Crystal	Symmetry	System	Functional	Volume [Å³/atom]	measured
phosphorus	Pm-3m, cubic	at 5 GPa	r2SCAN+D3(BJ)	13.6	P (Cmce) at ambient pressure: volume = 19.03 Å³/atom (293 K, diffraction)
Al1 Ni4 Sc2 Si3	P-4m2, tetragonal	-	DFT (PBEsol)	13.8	-
Co2 Nb1 Pt1	Fm-3m, cubic	-	DFT (PBEsol)	13.0	-
Sn1 Te4 Zr1	Cmc2$_{1}$, orthorhombic	-	r2SCAN+D3(BJ)	31.9	-